Computed values

- BaCa₃Ge₈ [R32, No. 155], uniaxially strained by -4.5% along [0001]: N12 (remark: without LO-TO splitting) highest optical phonon frequency at Γ 254 1/cm
- HgSe₈Zn₇ [P3m1, No. 156]: PBEsol me* 0.06 mₑ
- Al₃Cu₄W [P4/mmm, No. 123]: LDA near-Fermi-level density of states (DOS, window half-width ≈ 0.2 eV) 0.277 states/eV per atom
- ZrNbMoP3 [R3]: PBEsol average volume per atom 15.8 Å³ per atom
- HfCo2Ag [P4/mmm]: BLYP average volume per atom 15.1 Å³ per atom
- AlInSb₂ [Pmmn, No. 59]: BEEF-vdW computed band gap 0.00 eV
- LaS₄Sc₃ [Pm3̄m, No. 221], (001)-plane biaxial strain: +0.75%: HSE12 average volume per atom 20.1 Å³ per atom
- Al3P2Sb [Imm2]: r2SCAN density ρ 3.167 g/cm^3, mean NN distance 2.416 Å, a 4.027 Å, b-axis lattice constant 12.09 Å, c lattice constant 5.700 Å, average Al-site bond length (first coordination sphere) 2.437 Å
- Ge₂SiSn [P4̄m2, No. 115], (001)-plane biaxial strain: -2.25%: PET-OMat-S (machine-learned potential) elastic strain energy 7.801 meV atom⁻¹, half-trace of the in-plane stress tensor (compression negative) -2.214 GPa
- Ga3AlSb3As [Cm]: r2SCAN-L formation energy per atom -0.28 eV/atom
- AlMg₂Zn₃ [R3̄m, No. 166]: PBEsol computed band gap 0.00 eV
- CuLi₅O₄ [C2/m, No. 12]: RPA@r2SCAN formation energy per atom -1.74 eV/atom
- GaNbRu₃Ti [Amm2, No. 38], uniaxially strained by +1.5% along [001]: r2SCAN average volume per atom 14.6 Å³ per atom
- Al2CO [R-3m], +2% biaxial strain in the (11-20) plane: HSE06 (remark: without LO-TO splitting) highest optical phonon frequency at Γ 759 1/cm
- SnZn3Se2STe [Cm]: PET-MAD-S 1.6 (machine-learned potential) average volume per atom 25.4 Å³ per atom
- CuNbO₃ [C2/m, No. 12], (001)-plane biaxial strain: +2.4%: r2SCAN computed minimum vertical band gap 1.176 eV [observed: unstrained CuNbO3 (C2/m): smallest direct gap 2.09 eV (powder, diffuse reflectance)]
- Sr2CP2ClBr [Cm]: PBEsol static k value 10.9
- Ag2ZnPbS4 [I-4], -1.5% biaxial strain in the (001) plane: PBEsol elastic strain energy 1.702 meV atom⁻¹, half-trace of the in-plane stress tensor (compression negative) -0.791 GPa
- WIr3 [Pm-3m]: PBEsol lowest ω_opt(Γ) (< 0 if imaginary) 111.6 1/cm
- ScAgCuIn [F-43m], -1% biaxial strain in the (001) plane: PET-OMat-S (machine-learned potential) lowest ω_opt(Γ) (< 0 if imaginary) 100.2 1/cm
- TaNb3Ru2 [Amm2]: HSE06 computed band gap 0.00 eV
- Hg2I4BrCl [P1]: rVV10 bulk modulus B0 13 GPa
- Hf₂PtS₄Se₂ [P3m1, No. 156]: vdW-DF3-opt1 formation energy per atom -1.24 eV/atom
- CaCuPtSi2 [I-4m2], +2.4% biaxial strain in the (001) plane, other dimensions held: r2SCAN near-Fermi-level density of states (DOS, window half-width ≈ 0.2 eV) 0.420 states/eV per atom, elastic strain energy 14.00 meV atom⁻¹, half-trace of the in-plane stress tensor (compression negative) 5.303 GPa
- CN₂TiV₂ [P3m1, No. 156]: PBEsol shear sound speed (polycrystalline) 5.654 km s⁻¹, ΘD (elastic) 898.9 K
- GaInSe₂ [P3m1, No. 156], at a pressure of 2 GPa: r2SCAN+D3(BJ) lowest ω_opt(Γ) (< 0 if imaginary) 25.41 1/cm
- AlInGa2P3As [Cm]: MACE-MPA-0 (machine-learned potential) average volume per atom 22.9 Å³ per atom
- Al₅Ta₃ [Fmm2, No. 42]: PBEsol (remark: without LO-TO splitting) highest optical phonon frequency at Γ 312 1/cm
- CHf₂N₃Ta₂ [Cmmm, No. 65]: HSE06 (remark: doubtful: it includes the strain energy of another functional's geometry) formation energy per atom -1.24 eV/atom
- AlInMgTe₄ [I4̄, No. 82], uniaxially strained by -2% along [100]: HSE06 computed minimum vertical band gap 2.311 eV
- BaGa₃Ru [I4mm, No. 107]: AM05 near-Fermi-level density of states (DOS, window half-width ≈ 0.2 eV) 0.605 states/eV per atom
- Cd₂O₄SnZn [Imma, No. 74]: r2SCAN+rVV10 near-Fermi-level density of states (DOS, window half-width ≈ 0.4 eV) 0.041 states/eV per atom